| crystal | space group | system | lab value | method | result |
|---|---|---|---|---|---|
| monoclinic BiLaCaSrO6 | P21 | temperature: 300 | - | Boltzmann equation in r²SCAN | mean lattice thermal conductivity at 300 K by the Boltzmann equation in r2SCAN 2.00 W/(m K); lattice thermal conductivity in r2SCAN at 300 K in the worst direction 1.96 W/(m K); ratio of the lattice thermal conductivity in r2SCAN at 300 K in the best direction to that in the worst 1.05; mean width of the phonons, as a share of their frequency, in r2SCAN at 300 K 3.7 %; share of the lattice thermal conductivity that is tunnelling between modes at 300 K by the Boltzmann equation in r2SCAN 19.36 % |
| rhombohedral BeK4P2 (0001) | R-3m | - | - | r²SCAN+rVV10 | ionization potential 2.44 eV |
| trigonal MgBi4Te7 | P-3m1 | - | - | HSE06+D3 | net moment 0.00 μB per atom |
| monoclinic In5Cd2Mg5 | C2/m | - | - | r2SCAN | net moment 0.00 μB per atom |
| tetragonal Sn3Sr5 | I4/mcm | - | - | PBEsol | energy of formation -0.67 eV per atom |
| La11Cu4In9 | Cmmm | - | - | r²SCAN+rVV10 | bulk modulus 55 GPa |
| monoclinic AlRh2Sr2 | C2/c | - | - | r2SCAN | bulk modulus 65 GPa |
| tetragonal MgSrCl4 | I41/a | - | - | r²SCAN+rVV10 | energy of formation -2.55 eV per atom |
| tetragonal Fe4Nb4Si7 (211) | I4/mmm | - | - | r2SCAN | work function 4.25 eV |
| orthorhombic Zn2SiTe4 | Pnma | temperature: 300, grain: 20 | - | r2SCAN | lattice thermal conductivity in its best direction at 300 K by the Boltzmann equation in r2SCAN 1.90 W/(m K); mean lattice thermal conductivity with one isotope of each element at 300 K by the Boltzmann equation in r2SCAN 1.72 W/(m K); share of the heat-carrying phonons' scattering that is by four-phonon collisions at 300 K by the Boltzmann equation in r2SCAN 9.7 %; free path beyond which half of the heat is carried at 300 K by the Boltzmann equation in r2SCAN 52.6 nm; lattice thermal conductivity along a at 300 K by the Boltzmann equation in r2SCAN 1.41 W/(m K); lattice thermal conductivity along b at 300 K by the Boltzmann equation in r2SCAN 1.74 W/(m K) |
| orthorhombic Pt3Fe5 | Cmmm | - | - | r2SCAN | shear modulus 54 GPa; Young's modulus 149 GPa |
| cubic Mo4GaSe4S4 (100) | F-43m | - | - | r2SCAN | ionization potential 5.34 eV |
| orthorhombic ScYO3 | Pnma | - | ScYO3 (amorphous): band gap = 6.0 eV (film) | evGW0 | theoretical band gap 7.49 eV |
| tetragonal BiCaBa | P4/nmm | - | - | Meep, on r²SCAN+rVV10 | wire-grid extinction ratio at 365 nm 27.9 dB; wire-grid transmittance at 365 nm 65 % |
| diopside (CaMgSi2O6) | C2/c | - | thermal conductivity = 5.02 W/(m K) (diopside, polycrystal, 298 K) | Boltzmann equation in r²SCAN | share of the lattice thermal conductivity that is tunnelling between modes at 300 K by the Boltzmann equation in r2SCAN 7.13 %; ratio of the best direction's lattice thermal conductivity to the worst's at 300 K by the Boltzmann equation in r2SCAN 1.76; lattice thermal conductivity in r2SCAN at 300 K in the worst direction 5.95 W/(m K); mean width of the phonons, as a share of their frequency, at 300 K by the Boltzmann equation in r2SCAN 1.24 %; mean lattice thermal conductivity at 300 K by the Boltzmann equation in r2SCAN 7.74 W/(m K) |
| hexagonal In2SrP2 | P63/mmc | - | - | Boltzmann equation in r²SCAN | mean lattice thermal conductivity at 300 K by the Boltzmann equation in r2SCAN 7.07 W/(m K); lattice thermal conductivity in its worst direction at 300 K by the Boltzmann equation in r2SCAN 5.32 W/(m K); ratio of the best direction's lattice thermal conductivity to the worst's at 300 K by the Boltzmann equation in r2SCAN 1.50; mean width of the phonons, as a share of their frequency, at 300 K by the Boltzmann equation in r2SCAN 1.30 %; share of the lattice thermal conductivity that is tunnelling between modes at 300 K by the Boltzmann equation in r2SCAN 1.00 % |
| R-Nb2O5 | C2/m | - | Nb2O5 (amorphous): thermal conductivity = 1 W/(m K) (film, 298 K, before heating, picosecond thermoreflectance) | Boltzmann equation in r²SCAN | share of the lattice thermal conductivity that is tunnelling between modes at 300 K by the Boltzmann equation in r2SCAN 3.92 %; ratio of the lattice thermal conductivity in r2SCAN at 300 K in the best direction to that in the worst 1.52; lattice thermal conductivity in r2SCAN at 300 K in the worst direction 6.99 W/(m K); mean width of the phonons, as a share of their frequency, in r2SCAN at 300 K 2.6 %; mean lattice thermal conductivity at 300 K by the Boltzmann equation in r2SCAN 9.37 W/(m K) |
| monoclinic ordered ZrSn0.25Si0.75 | P21/m | - | - | r2SCAN | volume 19.0 Å³ per atom |
| tetragonal ordered HgSn0.5Si0.5As2 (102) | I-4 | - | - | r2SCAN | surface energy 0.51 J/m² |
| monoclinic Zr2Hf2N3 | C2/m | - | - | r²SCAN, from the optical spectrum | plasma energy of the free electrons 4.14 eV |
| Ca3Al3NbSi2O14 | P321 | - | - | r2SCAN | Debye mean of the sound speeds 4.23 km/s; highest sound speed in any direction 8.29 km/s; lowest sound speed in any direction 3.55 km/s; acoustic impedance of a polycrystal 25.1 MRayl; least lattice thermal conductivity at 300 K by Cahill's model 1.26 W/(m K) |
| tetragonal Al4RhCaSi2 (001) | P4/mmm | - | - | r2SCAN | surface energy 0.93 J/m² |
| spinel Co2ZnO4 | - | - | - | r²SCAN+U | energy of formation -1.44 eV per atom |
| CrVO4 | C2/m | - | CrVO4 (Cmcm): ordered moment = 2.1 μB (powder, for Cr, 4.2 K, low-resolution neutron diffraction) | r²SCAN+U | largest atomic moment 2.32 μB; magnetisation 0.51 T; lead of parallel spins over the best other order 4 meV per magnetic atom |